Simulation summary

Experiment gives In(OH)3 (Im-3) a formation enthalpy of -895 kJ/mol (298 K). According to DFT-HSE06, In(OH)3 [R-3] has a formation energy per atom of -1.30 eV/atom.
When Li3N (P6/mmm) is measured, the formation enthalpy is -164.4 kJ/mol (298 K). At the BLYP level, Li3N [P6/mmm] shows a formation energy per atom of -0.53 eV/atom.
According to BLYP, spinel LiTi2O4 has a formation energy per atom of -3.00 eV/atom.
According to BEEF-vdW, with its ensemble's spread, Cu2MnIn [Fm-3m] has a formation energy per atom of 0.04 eV/atom.
At the HSE06+D3 level, hexagonal FeGe [P6/mmm] shows a formation energy per atom of -0.03 eV/atom.
At the HSE06+D3 level, D-type Er2S3 shows a formation energy per atom of -2.40 eV/atom.
At the DFT-r2SCAN level, huntite-type YAl3(BO3)4 shows a formation energy per atom of -3.09 eV/atom.
At the rVV10 level, double perovskite Cs2NaFeCl6 shows a formation energy per atom of -1.73 eV/atom.
Experimentally, NbFe2 (P63/mmc) has a formation enthalpy of -40.8 kJ/mol, or -0.141 eV/atom (C14 Laves (MgZn2 type), drop solution calorimetry). At the rVV10 level, C14 Laves phase NbFe2 shows a formation energy per atom of -0.17 eV/atom.
In the lab, GdN (Fm-3m) shows a formation enthalpy of -331 kJ/mol (rock salt). According to DFT (LDA), GdN [Fm-3m] has a formation energy per atom of -1.90 eV/atom.
Measurements on Tl2Te3 (C2/c) find a formation enthalpy of -90.2 kJ/mol (at 298 K, by electromotive force measurements). According to optB88-vdW, Tl2Te3 [Cc] has a formation energy per atom of -0.16 eV/atom.
As measured, Mg2Si (Fm-3m) has a formation enthalpy of -63.59 kJ/mol (cubic). According to DFT-r2SCAN, cubic Mg2Si has a formation energy per atom of -0.20 eV/atom.
At the r2SCAN, corrected for spin-orbit coupling level, L10 NbIr shows a formation energy per atom of -0.58 eV/atom.
Experimentally, SnO2 (P42/mnm) has a formation enthalpy of -580 kJ/mol (rutile). At the r2SCAN+D3 level, rutile SnO2 [P42/mnm] shows a formation energy per atom of -1.93 eV/atom.
According to RPA, CeRh3 [Pm-3m] (on the r2SCAN structure) has a formation energy per atom of -0.63 eV/atom.
In experiments on ZrFe2 (Fd-3m), the formation enthalpy is -75 kJ/mol (298.15 K, value recommended from a review of earlier thermodynamic measurements). According to vdW-DF-cx, MgCu2-type ZrFe2 has a formation energy per atom of -0.31 eV/atom.
At the MS2 level, half-Heusler HfCoSb [F-43m] shows a formation energy per atom of -0.65 eV/atom.
According to r2SCAN+rVV10, PdCrO2 [R-3m] has a formation energy per atom of -1.73 eV/atom.
According to r2SCANh, CdCr2S4 thiospinel has a formation energy per atom of -1.08 eV/atom.
According to vdW-DF2, perovskite LaInO3 has a formation energy per atom of -2.76 eV/atom.
According to HSEsol, MgTe2O5 [Pbcn] has a formation energy per atom of -1.54 eV/atom.
According to vdW-DF3-opt2, HfAg [P4/nmm] has a formation energy per atom of -0.14 eV/atom.
Experiment gives FeCr2S4 (Fd-3m) a formation enthalpy of -0.8392 eV/atom (daubreelite, 298.15 K). According to RPBE, spinel FeCr2S4 has a formation energy per atom of -0.60 eV/atom.
According to revPBE+D3, Heusler Mn2VAl has a formation energy per atom of -0.35 eV/atom.
Experiment gives TiCl2 (P-3m1) a formation enthalpy of -123.5 kcal/mol (298 K). At the RPA level, CdI2-type TiCl2 (structure optimized with r2SCAN+rVV10+U) (remark: it relaxed far from the starting structure; from hcp Ti and Cl₂ molecules) shows a formation energy per atom of -1.66 eV/atom.
Experiment gives RbBH4 (face-centred cubic, Fm-3m) a formation enthalpy of -59 kcal/mol, or -0.426 eV/atom (298 K). According to rev-vdW-DF2, cubic RbBH4 [F-43m] has a formation energy per atom of -0.41 eV/atom.
At the AM05 level, EuIr2Si2 [I4/mmm] shows a formation energy per atom of -1.02 eV/atom.
At the MS2 level, CsMnBr3 [P63/mmc] shows a formation energy per atom of -1.41 eV/atom.
In experiments on Ni2Si (Pnma), the formation enthalpy is -132 kJ/mol (anti-PbCl2 type, low-temperature form, 298 K). According to optB86b-vdW, Ni2Si [Pnma] has a formation energy per atom of -0.54 eV/atom.
When CaS (Fm-3m) is measured, the formation enthalpy is -482 kJ/mol (cubic). According to revPBE+D3, rock salt CaS has a formation energy per atom of -2.34 eV/atom.
According to revPBE, spinel HgCr2Se4 has a formation energy per atom of -0.41 eV/atom.
As measured, IrAl (Pm-3m) has a formation enthalpy of -185.5 kJ/mol (powder, direct synthesis calorimetry). According to HSE06+D3, B2 IrAl [Pm-3m] has a formation energy per atom of -1.22 eV/atom.